Computed values

a-InGaZnO<sub>4</sub> (cooling rate 270 K/ps), O atom (bonded to 1 In and 2 Ga at 1.83 to 2.25 Å), non-defective cell, melt-quench realization 8 | r2SCAN with semicore states (remark: such values missed their lab check; a learned potential made the glass; the sign means little, as η is near 1) | quadrupole coupling C_Q of ¹⁷O: -3.81 MHz
hydroxylated m-HfO<sub>2</sub>(-111), OH_t = 2.3 nm⁻² and OH_br = 2.3 nm⁻² (t = terminal, br = bridging), reaction O-Hf(NMe2)3* + H2O → O-Hf(NMe2)2(OH)* + HNMe2 (co-reactant's ligand exchange; following O-H* + Hf(NMe2)4 → O-Hf(NMe2)3* + HNMe2; the grafted Hf is bonded to two O of the surface), 1.31 nm² simulation cell | RPBE//r2SCAN+rVV10 (remark: not checked against measurements) | adsorption energy before reaction (negative if bound): -0.61 eV | reaction energy (from the separated reactants to the separated products): -0.91 eV | reaction energy (from the separated reactants to the adsorbed products, before desorption): -0.84 eV | desorption energy of the gaseous product: -0.07 eV
bare (100) face of TiN, reaction [C4H7O]* + Ru(PhEt)(Et-chd) → [C4H7O]Ru(PhEt)* + Et-chd (Ru(PhEt)(Et-chd) = (1-ethyl-1,4-cyclohexadiene)(ethylbenzene)ruthenium) at a full inhibitor layer of butanal (bound by butanal → C4H7O* + ½ H2; 5.6 per nm²), 1.78 nm² periodic slab model | r2SCAN+rVV10 (remark: not checked against measurements; from a constrained structure, not a true saddle; its electronic state is in doubt) | activation barrier (from the adsorbed state): 5.08 eV
amorphous multicomponent oxide with In, Ga and Zn cations in a mole ratio of 2:1:2, Zn atom (neighbours O at 1.84, 1.87 and 2.16 Å; nearest metal Zn at 2.81 Å; 2.08 Å from the defect) at an O vacancy (charge +1; the missing O was bonded to 1 In and 3 Zn; nearest metals Zn at 1.5 Å, Zn at 2.1 Å, In at 2.5 Å, Zn at 3.5 Å and Ga at 3.6 Å) | LAK on r2SCAN geometries (remark: a learned potential made the glass; it may ionize in a larger cell; this form is never the stable one in HSE06) | net s spin on the atom (in its PAW sphere): 0.014 electrons | net p spin on the atom (in its PAW sphere): 0.027 electrons | net d spin on the atom (in its PAW sphere): 0.019 electrons
wz-Ga<sub>0.75</sub>Sc<sub>0.25</sub>N with a cation-site Al concentration of 33.3%, cell relaxed to zero stress, single Ga<sub>20</sub>Al<sub>16</sub>Sc<sub>12</sub>N<sub>48</sub> SQS, all units switched together via the layered hexagonal phase | r2SCAN meta-GGA | spontaneous polarization (half the charge switched along c): 119.9 μC/cm²
ordered Hf<sub>0.5</sub>Zr<sub>0.5</sub>O<sub>2</sub> (space group Pc), Al on the Hf site, defect with net charge -1 in the polar orthorhombic polymorph, (001) planes occupied alternately by hafnium and zirconium | r2SCAN meta-GGA (remark: such values missed their lab check, which had only other elements) | initial-state Zr 3d binding-energy shift from the perfect crystal (one atom 3.2 Å from the defect's centre): -0.20 eV | initial-state Zr 3d binding-energy shift from the perfect crystal (mean over 2 atoms 3.4 Å from the defect's centre): -0.15 eV | initial-state Zr 3d binding-energy shift from the perfect crystal (one atom 3.5 Å from the defect's centre): -0.19 eV | initial-state Zr 3d binding-energy shift from the perfect crystal (one atom 4.1 Å from the defect's centre): -0.35 eV
clean ruthenium (0001) surface, full inhibitor layer of trichloro(propyl)silane (bound by Si(nPr)Cl3 → SiC3H7Cl* + 2 Cl*), supercell area 1.57 nm², surface density 1.3 molecules per nm² | r2SCAN+rVV10 (remark: the first product reacted further) | mean length of the Si-Ru bonds to the surface: 2.35 Å | mean length of the Cl-Ru bonds to the surface: 2.51 Å | mean Bader charge of a molecule's largest adsorbed fragment: 0.27 e | change in the cell's dipole moment from the uninhibited surface (positive if its positive end points outward): 0.51 e Å
a bilayer of α-In2Se3 (fourfold side down) on α-In2Se3 (fourfold side up) in AcBbA BcCaB stacking, under a vertical pressure of 2 GPa, sites lettered from the bottom, anions in capitals | r2SCAN+rVV10 (remark: not checked against measurements; a layer's own planes slip at some shifts, so it may keep its form only by symmetry) | interlayer spacing between the facing atomic planes: 2.832 Å | electrostatic potential step (vacuum above minus below): -4.2 mV | interlayer shear mode of rigid layers: 17.3 cm-1 | interlayer breathing mode of rigid layers: 30.9 cm-1 | mean electrostatic potential at the upper layer's atoms minus the lower's: -4.6 mV | electron transfer from the lower layer to the upper: 0.68 ×10¹² cm⁻²
adsorbate-free Mo(110), C atom (bonded to 3 F and C; C-F 1.34 to 1.36 Å, C-C 1.51 Å) of intact adsorbed hexafluoroacetylacetone (enol), adsorbed at a surface density of 0.89 × 10¹⁴ per cm² | PBEsol ΔSCF on r2SCAN+rVV10 geometries (remark: not checked against measurements) | core-level C 1s binding-energy shift (relative to C bonded to 3 F and C in gaseous Hhfac, 1.32, 1.34, 1.35 and 1.54 Å from its heavy neighbours, after adding the adsorbate-free surface's work function): -2.46 eV
aqueous cleavage of the Si-Si bond of Si(OSiH3)2(SiH3)-SiH3 (a cluster model of silicon under its native oxide) by F⁻, associative pathway, 3 additional explicit waters, etchant concentration 1 mol/L | ωB97M-V/SMD//B3LYP-D4 (remark: this method missed its lab check; no saddle was found, so a constrained structure stands in for it) | Gibbs energy of the first transition state relative to the separated reactants (Si-F forms, 25 °C): 72.0 kJ/mol
Au(111)–Cu(111) junction of two fcc metals, listed bottom to top, common cell with 3:4 surface unit cells, peak strain 0.1%, successive crystals' close-packed directions rotated 30° | r2SCAN meta-GGA (remark: this method missed its lab check; an idealized interface) | work of adhesion (between the lower Au and the upper Cu): 2.23 J/m²
bare Si(100), with buckled dimers (p(2×2)), C atom (in C3H9Si; bonded to 3 H and Si; one of 3 alike) of the adsorbed product of the step SiMe3(NMe2) → SiMe3* + NMe2*, coverage 0.85 per nm² | HSE06 ΔSCF on r2SCAN+rVV10 geometries (remark: its lab check passed, but had no case like this; the product may have lower forms) | core-level C 1s binding energy (from the vacuum level of the adsorbate-free surface, calibrated to one measured line): 289.24 eV
Si3Ge (P-4m2) with P on 0.694% of the Si sites (2.5×10²⁰ cm⁻³), ordered alloy, periodic array of neutral dopants, site beside 4 Si, at the undoped r2SCAN lattice, site symmetry -42m, no spin-orbit coupling | r2SCAN meta-GGA (remark: the same calculation in HSE06 missed its lab check; another form is close in energy, and other methods may prefer it; the sampled k-points may miss some valleys) | Fermi level above the valence band edge: 0.803 eV | optical effective mass of the electrons: 0.434 m_e | unscreened plasma energy: 0.893 eV
the reaction SiHN(CH3)2* → SiN(CH3)2* + H* on Si-terminated HfSi(210) (axes b < c < a) | harmonic transition-state theory on optB88-vdW//rev-vdW-DF2 (remark: the same calculation in rev-vdW-DF2 missed its lab check on barriers) | log10 of the forward rate constant in s⁻¹ (200 °C): 7.4 | log10 of the forward rate constant in s⁻¹ (300 °C): 8.4 | log10 of the forward rate constant in s⁻¹ (400 °C): 9.1 | log10 of the backward rate constant in s⁻¹ (300 °C, per site at unit coverages): 10.4
perovskite superlattice with SrTiO<sub>3</sub> and SrZrO<sub>3</sub> layered parallel to the (111) plane, stress-free P21/c phase, 1/1 cation-plane repeat, pseudocubic a ≤ b ≤ c, monodomain, clamped (constant strain) at 0 K | DFT (PBEsol) (remark: the same calculation in r2SCAN+rVV10 missed its lab check; omits the quantum motion that keeps real SrTiO3 non-polar) | lowest principal static permittivity: 67.9 | middle principal static permittivity: 77.7 | highest principal static permittivity: 87.8
gaseous n-C3F7I, name: heptafluoro-1-iodopropane | B2GP-PLYP-D3(BJ)//ωB97X-D3(BJ) | vertical ionization energy: 10.35 eV | adiabatic ionization energy: 10.05 eV
ZrO<sub>2</sub>, polar orthorhombic Pca21 structure, O sublattice 4.69% vacant with no charge compensation, mechanically free, Zr<sub>32</sub>O<sub>61</sub> cell, homogeneous polarization reversal along the pathway through the tetragonal polymorph | r2SCAN+rVV10 | mean travel of the anions relative to the cations: 0.635 Å | effective charge of an anion over its travel: -1.98 e
B2 PtSc (space group Pm-3m) | RPBE (remark: the lattice has imaginary phonons at 295 K in one or more functionals) | lattice constant a: 3.331 Å [measured: a = 3.27 Å (diffraction)]
free-standing wurtzite (P6_3mc) ZnO(10-10) slab with 6 cation layers, (2×1) surface cell of 34 Å², 2 H<sub>2</sub>O adsorbed per side | one-shot HSE06 on r2SCAN+rVV10 orbitals and geometries (remark: not checked against measurements; sensitive to the arrangement of H; the k-mesh can miss a band edge) | electron affinity (from the bulk band edge, mean of both faces): 4.25 eV
wurtzite Al<sub>0.75</sub>Sc<sub>0.25</sub>N with 4.17% Zn and 4.17% Zr on the cation sublattice, unstressed, disorder represented by a single Al<sub>32</sub>Sc<sub>12</sub>Zr<sub>2</sub>Zn<sub>2</sub>N<sub>48</sub> quasirandom cell | r2SCAN meta-GGA | static permittivity perpendicular to c (at fixed strain): 9.61 | static permittivity along c (at fixed strain): 12.96
bare Cu(100), ordered monolayer of the phosphonic acid C6H7O3P (R-PO(OH)2 → RPO3H* + ½ H2, R = phenyl), 3.94 molecules per nm², 2 per cell | rev-vdW-DF2 | mean number of bonds to the surface: 3 per molecule | mean bond length from the molecule's O to the surface's Cu: 2.15 Å
bare C54 TiSi<sub>2</sub>(001) surface, reaction MoO2Cl2 → MoO2Cl2* (between the inhibitors) at a full inhibitor layer of pyridine (bound by pyridine → C5H4N* + H*; 3.8 per nm²), 1.57 nm² periodic slab model | rev-vdW-DF2//r2SCAN+rVV10 (remark: not checked against measurements; a lower path may exist; the slab has a lower form; the top may be a constrained point on the way into the layer) | transition-state energy (relative to the separated reactants): -0.84 eV
O vacancy with added Cl near the amorphous SiO<sub>2</sub>/amorphous InGaZnO<sub>4</sub> interface (model 2), 0.5 Å from interface 1 on the amorphous InGaZnO<sub>4</sub> side | HSE06 hybrid DFT (remark: one site in one model; includes a wider rearrangement of the stack; a lower structure may be missing; not checked against measurements) | binding energy (positive if bound) relative to a free Cl atom (Fermi level at the VBM of amorphous InGaZnO4): 1.20 eV | binding energy (positive if bound) relative to a free Cl atom (Fermi level at mid-gap of amorphous InGaZnO4): 2.51 eV | binding energy (positive if bound) relative to a free Cl atom (Fermi level at the CBM of amorphous InGaZnO4): 3.82 eV
amorphous In-Zn oxide (In:Zn = 1:1), In atom (bonded to 5 O and 1 H; to 5 O without the defect; 1.88 Å from the defect) at interstitial H (charge -1; as H on metal; nearest metals Zn at 1.7 Å, In at 1.9 Å, Zn at 2.5 Å, Zn at 3.2 Å and In at 3.3 Å) | LAK on r2SCAN geometries (remark: such values missed their lab check, which had only other elements; a learned potential made the glass; usually not the lowest form at this charge) | quadrupole coupling C_Q of ¹¹⁵In: -225 MHz
gas-phase dissociative ionization e⁻ + Si(nPr)Cl3 → Si(nPr)Cl2⁺ + Cl + 2 e⁻ | PBE0-D3(BJ)//ωB97X-D3(BJ) (remark: not checked against measurements) | thermochemical threshold energy at 0 K: 11.73 eV
a single S adatom on graphene | DFT (PBEsol) (remark: not checked against measurements) | adsorption energy from the free atom (negative if bound): -1.023 eV
bare Rh(111), surface Rh atom (bonded to H and 9 Rh, and to Si of the adsorbate; 0.1 Å above the adsorbate-free surface's top heavy atom; one of 2 alike) beside reacted SiH2Cl2 (split into Cl2Si (on Rh) and 2 × H (on Rh)), coverage 1.01 per nm² | r2SCAN on r2SCAN+rVV10 geometries (remark: other products may be lower) | Bader charge of Rh (ground state): -0.37 e | Bader charge of Rh (with the core hole, counting its charge): -0.41 e
dissociation of Mo(HF)N* into MoN* and HF* on Mo/N-terminated β-Mo<sub>2</sub>N(001) | harmonic transition-state theory on optB88-vdW//rev-vdW-DF2 (remark: the same calculation in rev-vdW-DF2 missed its lab check on barriers) | log10 of the forward rate constant in s⁻¹ (200 °C): 9.8 | log10 of the forward rate constant in s⁻¹ (300 °C): 10.3 | log10 of the forward rate constant in s⁻¹ (400 °C): 10.7 | log10 of the backward rate constant in s⁻¹ (300 °C, per site at unit coverages): 12.5
β-Ga<sub>2</sub>O<sub>3</sub> (space group C2/m) doped with 3.2×10²¹ cm⁻³ W (8.33% substitution on the Ga sublattice), dopants: neutral and periodic, site neighbors: 6 O, lattice: undoped r2SCAN, site symmetry: m, SOC: off | TASK on r2SCAN geometries (remark: not checked against measurements; one dopant per cell can't show mixed charge states) | number of free carriers per dopant in the host's bands: 0.00
Ni<sub>3</sub>Si (nickel silicide) (space group Pm-3m), neutral Ni vacancy, Δμ_Ni = 0 relative to the pure element | r2SCAN meta-GGA (remark: not checked against measurements) | formation energy: 1.6 eV
alpha-Al2O3 (space group R-3c), Si on Al's site, charge +1, no free-carrier scattering, 1e20 defects/cm³, averaged over directions | HSE06 (partly with r2SCAN force constants) + T-matrix and Boltzmann transport (remark: the same calculation in r2SCAN missed its lab check on dopants that give free carriers) | lattice thermal conductivity at 300 K (with only the defect's mass change): 37.3 W/(m K)
hexagonal MoTe<sub>2</sub>, P on the Mo site | r2SCAN+rVV10 (remark: this charge state isn't settled) | Bader charge of the P atom (defect charge +1): -0.33 e